{"compound": "NbSe2", "system": "sheet", "method": "vdW-DF2", "remark": "without LO-TO splitting", "ω_max(Γ) [cm-1]": 258}
{"compound": "In2PAs", "space_group": "Pmn21", "method": "GFN1-xTB (tight binding)", "remark": "without LO-TO splitting", "ω_max(Γ) [cm-1]": 338}
{"compound": "YbMg2Sb2", "space_group": "P-3m1", "system": "+0.75% biaxial strain in the (0001) plane", "method": "GGA-PBEsol", "remark": "without LO-TO splitting", "ω_max(Γ) [cm-1]": 237}
{"compound": "YScN2", "space_group": "C2/m", "method": "SevenNet-0 (machine-learned potential)", "remark": "without LO-TO splitting", "ω_max(Γ) [cm-1]": 612}
{"compound": "anatase TiO2", "expt.": "highest zone-centre phonon 639 cm⁻¹ (anatase, powder, Raman)", "method": "GGA-PBE", "remark": "without LO-TO splitting", "ω_max(Γ) [cm-1]": 603}
{"compound": "CoNiSi4", "space_group": "P4/mmm", "system": "under uniaxial strain of +2% in the [001] direction, other dimensions fixed", "method": "GGA-PBE", "remark": "without LO-TO splitting", "ω_max(Γ) [cm-1]": 383}
{"compound": "zinc-blende InAs", "system": "under biaxial strain of -0.8% in the (001) plane", "expt.": "unstrained InAs (F-43m): highest zone-centre phonon 216.3 cm⁻¹ (Raman line scan)", "method": "GGA-PBE", "remark": "without LO-TO splitting", "ω_max(Γ) [cm-1]": 201}
{"compound": "Ge2Zn2SeTe3", "space_group": "P4/mmm", "method": "PET-OMat-S (machine-learned potential)", "remark": "without LO-TO splitting", "ω_max(Γ) [cm-1]": 164}
{"compound": "KCdSb", "space_group": "P4/nmm", "system": "+0.75% strain applied along the [110] axis", "method": "SevenNet-0+D3(BJ) (machine-learned potential)", "remark": "without LO-TO splitting", "ω_max(Γ) [cm-1]": 130}
{"compound": "NaLiTa2Se6", "space_group": "R3", "method": "MACE-MPA-0 (machine-learned potential)", "remark": "without LO-TO splitting", "ω_max(Γ) [cm-1]": 259}
{"compound": "GaAlAsSb", "space_group": "P3m1", "method": "LDA", "remark": "without LO-TO splitting", "ω_max(Γ) [cm-1]": 361}
{"compound": "WMoS2Se2", "space_group": "Pm", "method": "MACE-MPA-0+D3(BJ) (machine-learned potential)", "remark": "without LO-TO splitting", "ω_max(Γ) [cm-1]": 412}
{"compound": "In2NP", "space_group": "Pmc21", "system": "under uniaxial strain of +2% in the [100] direction, other dimensions fixed", "method": "SevenNet-l3i5+D3(BJ) (machine-learned potential)", "remark": "without LO-TO splitting", "ω_max(Γ) [cm-1]": 467}
{"compound": "ZrW2TiSi4", "space_group": "Pmm2", "method": "PET-OMat-S (machine-learned potential)", "remark": "without LO-TO splitting", "ω_max(Γ) [cm-1]": 417}
{"compound": "WZ GaAs", "expt.": "GaAs (P63mc): highest zone-centre phonon 267 cm⁻¹ (nanostructure, Raman scattering at room temperature)", "method": "PBEsol+D3(BJ)", "remark": "without LO-TO splitting", "ω_max(Γ) [cm-1]": 276}
{"compound": "cubic InN", "expt.": "InN (F-43m): highest zone-centre phonon 457 cm⁻¹ (film, Raman scattering)", "method": "PET-OMat-S (machine-learned potential)", "remark": "without LO-TO splitting", "ω_max(Γ) [cm-1]": 434}
{"compound": "wurtzite AlN", "space_group": "P63mc", "system": "+2% uniaxial strain along [11-20]", "expt.": "AlN (F-43m): highest zone-centre phonon 646 cm⁻¹ (film, infrared spectroscopic ellipsometry)", "method": "LDA", "remark": "without LO-TO splitting", "ω_max(Γ) [cm-1]": 727}
{"compound": "EuTe", "space_group": "Fm-3m", "expt.": "EuTe (Fm-3m): highest zone-centre phonon 109.5 cm⁻¹ (film, 5 K, far-infrared transmission)", "method": "GGA-PBEsol", "remark": "without LO-TO splitting", "ω_max(Γ) [cm-1]": 125}
{"compound": "Ge5Si9", "space_group": "R3m", "method": "Tersoff (force field)", "remark": "without LO-TO splitting", "ω_max(Γ) [cm-1]": 518}
{"compound": "ThCr2Si2-type BaRu2As2", "method": "r²SCAN", "remark": "without LO-TO splitting", "ω_max(Γ) [cm-1]": 278}
{"compound": "WMoSe4", "system": "sheet", "method": "optB88-vdW", "remark": "without LO-TO splitting", "ω_max(Γ) [cm-1]": 327}
{"compound": "SiSn", "space_group": "Pmma", "system": "-2.4% biaxial strain parallel to (001), zero out-of-plane strain", "method": "LDA", "remark": "without LO-TO splitting", "ω_max(Γ) [cm-1]": 454}
{"compound": "ScLuF6", "space_group": "P2/m", "method": "r²SCAN", "remark": "without LO-TO splitting", "ω_max(Γ) [cm-1]": 518}
{"compound": "CrMoO6", "space_group": "P4mm", "method": "GGA-PBEsol", "remark": "doubtful; without LO-TO splitting", "ω_max(Γ) [cm-1]": 1043}